With DFT (r2SCAN), we obtain for the (110) surface of V3W (Fm-3m) (6.4 Å film) an electronic DOS in a window of about ±0.2 eV centered on the Fermi energy of 1.347 states/eV per atom.

With hybrid DFT (HSE06), we obtain for the (110) surface of KInSe (Cmcm) (11.8 Å film) (remark: doubtful: it includes the strain energy of another functional's geometry) a surface energy σ of 0.52 J/m^2.

With DFT (r2SCAN), we obtain for the (110) surface of TiFe2Al (Fm-3m) (6.1 Å film) (remark: doubtful) a highest spin magnetic moment among all atomic sites of 2.508 μB.

Calculations on CrN (I4/m) with SevenNet-l3i5 (machine-learned potential) yield an atomic volume of 12.3 Å³/atom. In the lab, CrN (Fm-3m) shows a volume of 8.92 Å³/atom (diffraction).

Calculations on a TlHoS$_{2}$(11$\bar{2}$0) slab (R$\bar{3}$m) (t$_{film}$ = 4.0 Å) with CHGNet 0.3.0 (machine-learned potential) (remark: not the ground state) yield a surface energy σ of 0.37 J/m^2.

With HSE03, we obtain for Rh$_{3}$Cr (P$\bar{6}$m2) a calculated electronic band gap of 0.00 eV.

Calculations on a Sb substitutional on Sn ($\mathrm{Sb_{Sn}}$) (site 2 of 2) in Sn$_{4}$TaSe$_{10}$ (P$\bar{3}$m1) (1 in every 12 substituted) with rVV10 yield an electronic DOS in a window of about ±0.4 eV centered on the Fermi energy of 0.283 states/eV per atom.

Calculations on Ag$_{6}$Cu$_{2}$Ti (Immm) with PET-OMat-S (machine-learned potential) yield a polycrystalline transverse sound velocity of 1.587 km s⁻¹ and an elastic Debye temperature θ$_{D}$ of 210.0 K.

With DFT (r2SCAN), we obtain for a (110) film of CrRuIrGa (about 10 Å thick, with Mn for the outermost Cr) an electronic DOS in a window of about ±0.2 eV centered on the Fermi energy of 0.521 states/eV per atom, a spin polarisation near the Fermi level of 35.77 % and a highest spin magnetic moment among all atomic sites of 3.933 μB.

With r²SCAN+rVV10+SOC, we obtain for an In substitutional on Pd ($\mathrm{In_{Pd}}$) (site 2 of 4) in Au$_{2}$Pd$_{9}$Pt (P4/mmm) (1 in every 18 substituted) (remark: doubtful: it includes the strain energy of another functional's geometry) a substitutional energy of -1.80 eV.

With HSE12s, we obtain for a CrV$_{5}$(10$\bar{1}$0) slab (P6$_{3}$/mmc) (t$_{film}$ = 12.8 Å) a vacuum work function of 4.08 eV.

Calculations on an O substitutional on S ($\mathrm{O_{S}}$) in Al$_{2}$BaS$_{2}$Se$_{2}$ (Cccm) (1 in every 8 substituted) with mBEEF (remark: doubtful: it includes the strain energy of another functional's geometry) yield a substitutional energy of -2.14 eV.